DFT results

* BaTi2SnO6 (Fm-3m, no. 225): DFT (PBEsol) computed minimum direct energy gap 1.572 eV
* 3R-GaSe, -3% isotropic strain within the (0001) plane: DFT-LDA computed minimum direct energy gap 1.524 eV; vs experiment: unstrained GaSe (R3m): band gap = 2.1 eV (Photoluminescence)
* InGa2ScN4 (P-42m, no. 111): PW91 computed minimum direct energy gap 1.888 eV
* GeS (Cmcm, no. 63): HSE06@PBE computed minimum direct energy gap 1.433 eV; vs experiment: GeS (Pnma): smallest direct gap = 1.6 eV (single crystal, room-temperature absorption)
* alpha-CsSO2F (Pnma), -1% biaxial strain in the (001) plane: PBE0@PBE computed minimum direct energy gap 7.080 eV
* HfZrO4 (Pc): HSE06 hybrid DFT computed minimum direct energy gap 5.928 eV
* Ga2PAs (P3m1): DFT (PBEsol) computed minimum direct energy gap 0.825 eV; vs experiment: GaP0.5As0.5 (alloy, F-43m): smallest direct gap = 2.04 eV (polycrystal, 1e+17 carriers per cm³, 300 K, electroreflectance)
* Mg2GeO4 (P-3m1, no. 164), +0.8% [11-20] uniaxial strain: DFT (PBE) computed minimum direct energy gap 3.327 eV; vs experiment: Mg2GeO4 (spinel, Fd-3m): optical gap = 5.1 eV (film, spectroscopic ellipsometry)